DFT results

Cd4SnS4Se (space group R3m, rhombohedral), (11-20) face, thickness t = 3.9 Å by r²SCAN -> ionization potential (IP) 6.05 eV
ThAsS (space group P4/nmm), (100) surface, 7.9 Å film by r²SCAN -> ionization potential (IP) 4.55 eV
AlGeTe3 (space group P-31m, trigonal), isolated sheet, N = 2 layers by vdW-DF-cx -> ionization potential (IP) 5.35 eV
CuCdGaS3 (space group Cm, monoclinic), (010) face, thickness t = 5.7 Å by r²SCAN -> ionization potential (IP) 5.31 eV
ordered PbSe0.4Te0.6 (space group Immm, orthorhombic), (100) face, thickness t = 6.7 Å by r²SCAN+rVV10 (remark: doubtful: the cells may differ in a second way, such as a distortion that only some of them made, so their differences needn't come from the stated change) -> ionization potential (IP) 4.71 eV
GaAl4P4As (space group Cm, monoclinic), (010) face, thickness t = 7.8 Å by r²SCAN -> ionization potential (IP) 5.86 eV
rock-salt GaN, (110) face, thickness t = 13.4 Å by HSE06 -> ionization potential (IP) 5.25 eV; vs experiment: GaN (P63mc): ionisation energy 7.5 eV (p-type; sum of electron affinity and band gap)
K2HSBr (space group P21/m), (010) surface, 14.4 Å film by mBEEF -> ionization potential (IP) 5.28 eV
Sr4PbS5 (space group I4/mmm, tetragonal), (100) face, thickness t = 4.2 Å by GAM -> ionization potential (IP) 4.59 eV
CaMgGe (space group Pnma, orthorhombic), (100) face, thickness t = 14.8 Å by optB86b-vdW -> ionization potential (IP) 2.36 eV
YScO3 (space group R-3, rhombohedral), (10-11) face, thickness t = 9.1 Å by r²SCAN+D3(BJ)-ATM -> ionization potential (IP) 4.69 eV
InGeI3 (space group Cmcm, orthorhombic), (110) face, thickness t = 16.5 Å by LDA -> ionization potential (IP) 5.89 eV
Mg2HgZnSe4 (space group I-42m, tetragonal), (100) face, thickness t = 5.9 Å by N12 -> ionization potential (IP) 5.46 eV
K4ZnSb2 (space group R-3m), (11-20) surface, 5.9 Å film by HSE06 -> ionization potential (IP) 2.72 eV
YCuO3 (space group Pnma), (100) surface, 12.4 Å film by r²SCAN -> ionization potential (IP) 6.08 eV
LiCaAs (space group Pnma, orthorhombic), (001) face, thickness t = 15.7 Å by MS0 -> ionization potential (IP) 2.65 eV
La2Si2O7 (space group C2/m, monoclinic), (110) face, thickness t = 11.4 Å by HSE06 -> ionization potential (IP) 6.40 eV
CsGaSe2 (space group C2/c, monoclinic), (100) face, thickness t = 10.5 Å by r²SCAN -> ionization potential (IP) 4.96 eV
CaBi2F8 (space group I4/mmm, tetragonal), (101) face, thickness t = 10.0 Å by MS0 -> ionization potential (IP) 7.95 eV
WInO4 (space group P21/c, monoclinic), (001) face, thickness t = 10.6 Å by r²SCAN -> ionization potential (IP) 6.21 eV
ZrS2 (space group R-3m, rhombohedral), isolated sheet, N = 4 layers by LDA -> ionization potential (IP) 6.43 eV; vs experiment: ZrS2 (P-3m1): ionisation energy 6.9 eV (single crystal, (001) face, photoemission threshold)
BaAg2SiSe2Te2 (space group C2), (100) surface, 7.3 Å film by r²SCAN -> ionization potential (IP) 5.29 eV
LaVO4 (space group I41/a, tetragonal), (001) face, thickness t = 5.9 Å by PBEsol -> ionization potential (IP) 6.82 eV
CaHfO3 (space group R-3, rhombohedral), (11-20) face, thickness t = 5.5 Å by r²SCAN -> ionization potential (IP) 6.17 eV
CsMgTlCl6 (space group P312), (11-20) surface, 9.9 Å film by PBEsol -> ionization potential (IP) 7.02 eV
SbAt3 (space group R-3, rhombohedral), isolated sheet, N = 2 layers by HSE03 -> ionization potential (IP) 6.02 eV
Ga2Al3As5 (space group Cm), (010) surface, 8.0 Å film by HSE06 -> ionization potential (IP) 5.68 eV
MgZn4Se5 (space group I-4), (100) surface, 18.0 Å film by HSE06 -> ionization potential (IP) 6.32 eV
CaMoO4 (space group I41/amd, tetragonal), (110) face, thickness t = 7.8 Å by r²SCAN -> ionization potential (IP) 7.94 eV
HfS2Br2 (space group C2/m, monoclinic), isolated sheet, 1 ML by HSE06+D3 -> ionization potential (IP) 6.75 eV
In6TeS3Se2 (space group Cm, monoclinic), isolated sheet, 1 ML by LDA (remark: doubtful) -> ionization potential (IP) 6.00 eV
MnTeMoO6, N substituting for O (3-fold site) in a sheet, 1 in 24 by optPBE-vdW (remark: not the ground state; doubtful) -> ionization potential (IP) 5.87 eV